Computed values

Ru₂NiCuAl₂ in P4mm (-1% uniaxial strain along [100]) was studied in MACE-MPA-0 (machine-learned potential), where its volume equals 13 Å³/atom.
Within r2SCAN meta-GGA, TaNi6Sb in P4/mmm is found to have a volume of 12 Å³/atom.
Y₃Co₇Ru₂ in R3̄m was studied in r2SCAN meta-GGA, where its volume equals 15 Å³/atom.
Within optB86b-vdW, HfZr₅O₆ in P6̄2m is found to have a volume of 13 Å³/atom.
Within PET-OMat-S (machine-learned potential), Mg₂PbHg₄S₇ in R3m is found to have a volume of 27 Å³/atom.
ScTaN₂O in P4mm was studied in BEEF-vdW, where its volume equals 14 Å³/atom.
In experiments on NbAs2 (C2/m), the volume is 18.01 Å³/atom (295 K, diffraction). Within r2SCAN meta-GGA, NbAs2 in Pa-3 is found to have a volume of 21 Å³/atom.
Within EAM (force field), PtAgCuAl in Pmmm (+0.8% biaxial strain in the (001) plane) (remark: doubtful: it relaxed to a cell whose proportions differ from the given one's by over 8%) is found to have a volume of 15 Å³/atom.
In the lab, C10F8 (P21/c) at ambient pressure shows a volume of 11.76 Å³/atom (100 K, diffraction). perfluoronaphthalene (C₁₀F₈) (at 1 GPa) was studied in rVV10, where its volume equals 11 Å³/atom.
Ti₃Mo₄ in I4/mmm (+1.6% biaxial strain in the (001) plane) was studied in r2SCAN meta-GGA, where its volume equals 16 Å³/atom.
As measured, unstrained EuOBr (P4/nmm) has a volume of 20.57 Å³/atom (diffraction). Within rev-vdW-DF2, europium(III) oxybromide in P4/nmm (+1.6% uniaxial strain along [001]) is found to have a volume of 20 Å³/atom.
TaCo₄Cu in F4̄3m (+1.5% biaxial strain in the (001) plane) was studied in GGA-PBEsol, where its volume equals 12 Å³/atom.
PbCrF₄ in C2/m was studied in SevenNet-0 (machine-learned potential), where its volume equals 17 Å³/atom.
In experiments on unstrained BiNbO4 (P-1), the volume is 13.55 Å³/atom (diffraction). BiNbO4 in P-1 (+0.5% biaxial strain in the (010) plane) was studied in PET-OMat-S (machine-learned potential), where its volume equals 14 Å³/atom.
ordered Sn₀.₄Ge₀.₃Si₀.₃ in Imm2 was studied in PET-OMat-S (machine-learned potential), where its volume equals 27 Å³/atom.
Within r2SCAN meta-GGA, Mg₂CuGaSe₄ in Fmm2 is found to have a volume of 24 Å³/atom.
Within PBEsol+D3(BJ), InAl2C in P63/mmc is found to have a volume of 14 Å³/atom.
Within r2SCAN50, Na₂AgCuTe₂ in P6̄m2 is found to have a volume of 25 Å³/atom.
Within PET-OMat-S (machine-learned potential), Cu₂ZnSiS₂Se₂ in P1 is found to have a volume of 20 Å³/atom.
Within r2SCAN meta-GGA, AgBi₂Sb in Pmmm is found to have a volume of 29 Å³/atom.
NaHg₂InS₄ in Cm was studied in r2SCAN meta-GGA, where its volume equals 26 Å³/atom.
Within r2SCAN+D3(BJ), C₆H₆INO in P2₁ (at 1.5 GPa) (remark: doubtful: the cell isn't fully relaxed) is found to have a volume of 10 Å³/atom.
When Y2O3 (Ia-3) is measured, the volume is 15.07 Å³/atom (298 K, diffraction). Within r2SCAN meta-GGA, Gd2S3-type yttrium sesquioxide is found to have a volume of 13 Å³/atom.
Within GGA-PBEsol, Ag₄Au₄Al in Cm is found to have a volume of 17 Å³/atom.
As measured, C18H10Cl2N2O4 (P21/c) at ambient pressure has a volume of 10.73 Å³/atom (300 K, diffraction). C₁₈H₁₀Cl₂N₂O₄ in P2₁/c (at 6 GPa) was studied in rVV10, where its volume equals 8 Å³/atom.
Within GGA-PBEsol, SrMoPO₂ in P4/mmm (at 16 GPa) is found to have a volume of 14 Å³/atom.
MoCr4Ga in F-43m was studied in GGA-PBEsol, where its volume equals 12 Å³/atom.
Within MS-PBEl, Ta₇Ni in I4/mmm (at 3 GPa) is found to have a volume of 17 Å³/atom.
Within HSE06+D3(BJ), C₁₄H₄Te₁₂ in P1̄ (at 3 GPa) is found to have a volume of 17 Å³/atom.
Measurements on C11H20N2O3 (P1) find a volume of 8.64 Å³/atom (298 K, diffraction). Within r2SCAN+D4, C₁₁H₂₀N₂O₃ in P1 (remark: doubtful: the cell isn't fully relaxed) is found to have a volume of 8 Å³/atom.
BaMn₂PBi in I4mm was studied in GGA-PBEsol (remark: not the ground state), where its volume equals 21 Å³/atom.
Within DFT-LDA, GeSi₁₃ in Cm is found to have a volume of 20 Å³/atom.